Compound & Symmetry & Case & observed & Theory & Remark & Result \\
\hline
Li2CdGeO4 & I-42m & - & Li2CdGeO4 (Pmn21): volume = 11.65 Å³/atom (diffraction) & HSE06 & - & volume per atom 11.6 A^3/atom \\
ScNb2Os4Al & No. 123 & - & - & r2SCAN & - & computed band gap Eg 0.00 eV \\
PdCdSb & F-43m & (211) surface & - & r2SCAN & - & surface energy 0.87 J m-2 \\
Mg2TaBO6 & No. 62 & - & - & r2SCAN & - & net spin moment 0.00 μ_B/atom \\
Th2CdZnAs2N2 & No. 10 & - & - & r2SCAN+rVV10 & - & computed band gap Eg 0.85 eV \\
Hf5Ir2Cu3AlSn4 & No. 36 & - & - & r2SCAN & - & compression modulus 126 GPa \\
InAsO4 & I-4 & - & - & HSE06 & - & net spin moment 0.00 μ_B/atom \\
TlCd15Be4S20 & No. 1 & - & - & r2SCANh & - & net spin moment 0.00 μ_B/atom \\
MgSnI4 & Imma & - & - & DD-r2SCANH with spin-orbit coupling & - & excess of the smallest direct bandgap over the fundamental bandgap at the DD-r2SCANH level 0.19 eV \\
Ti2TaNb2O7(PO4)3 & P2/c & - & - & HSE06 & - & computed smallest valence-to-conduction band separation at the same k-point 4.11 eV \\
AsTe2 & No. 5 & - & - & r2SCAN+D4 & - & compression modulus 16 GPa \\
In2GaN3 & No. 9 & - & - & r2SCAN & - & volume per atom 14.1 A^3/atom \\
LiAl7O2N6 & No. 10 & - & - & r2SCAN & - & compression modulus 166 GPa \\
AgMg2AlSe4 & No. 121 & - & - & r2SCAN+rVV10 & - & net spin moment 0.00 μ_B/atom \\
Ti2Si & No. 140 & - & - & r2SCAN & - & net spin moment 0.00 μ_B/atom \\
NiP & No. 36 & (221) surface plane, ISPIN = 1 & - & r2SCAN & - & surface energy 1.13 J m-2 \\
AgAlSiTe4 & No. 82 & - & - & DD-RSH-CAM with spin-orbit coupling & - & computed band gap Eg 1.64 eV \\
TaPd3 & P63/mmc & neutral Pd vacancy & - & LDA & - & vacancy-induced change in total magnetic moment 0.00 Bohr magnetons \\
ZnInAsSe3 & No. 31 & - & - & r2SCAN+rVV10 & - & volume per atom 26.6 A^3/atom \\
Li6MgHfO6 & No. 146 & - & - & r2SCAN & - & formation enthalpy -2.53 eV/atom \\
Be2TiO4 & No. 148 & - & - & r2SCAN & - & shear modulus of elasticity 62 GPa; Young's modulus 164 GPa \\
Co2FeN3 & No. 44 & (010) surface plane & - & r2SCAN & on (010), O next to Co, H to N & r²SCAN barrier height ΔE‡ for dissociating adsorbed H2O 0.44 eV; TS energy for H2O bond scission calculated with the r2SCAN meta-GGA -0.36 eV; dissociative chemisorption energy of H2O with fragments on neighbouring sites at the r²SCAN level -0.47 eV \\
Ag2MgSn2Cl8 & No. 2 & - & - & r2SCAN+rVV10 & - & shear modulus of elasticity 9 GPa; Young's modulus 25 GPa \\
K2Zn5Te6 & No. 115 & - & - & r2SCAN+rVV10 & - & volume per atom 29.6 A^3/atom \\
Mg24OsMo7N32 & No. 8 & - & - & r2SCANh & - & formation enthalpy -0.93 eV/atom \\
Tl12Si5O16 & No. 217 & - & - & r2SCAN & - & formation enthalpy -1.73 eV/atom \\
MgVO2 & P2/m & - & - & r2SCAN & - & computed band gap Eg 1.93 eV \\
KCuHfSe3 & No. 62 & - & KCuHfSe3 (P21/m): band gap = 1.3 eV (powder, diffuse reflectance) & HSE06 & - & computed smallest valence-to-conduction band separation at the same k-point 1.16 eV; computed Eg (with SOC) 1.14 eV \\
PmAl3 & No. 194 & (10-10) surface plane & - & r2SCAN & - & surface energy 1.12 J m-2 \\
Ca2CdZnAs2S & R3m & neutral S vacancy & - & r2SCAN+rVV10 & - & vacancy-induced change in total magnetic moment 0.00 Bohr magnetons \\
hR24-WB3 & No. 166 & - & - & r2SCAN & - & compression modulus 300 GPa \\
Li7TaO6 & No. 146 & - & - & HSE06 & - & computed smallest valence-to-conduction band separation at the same k-point 6.37 eV \\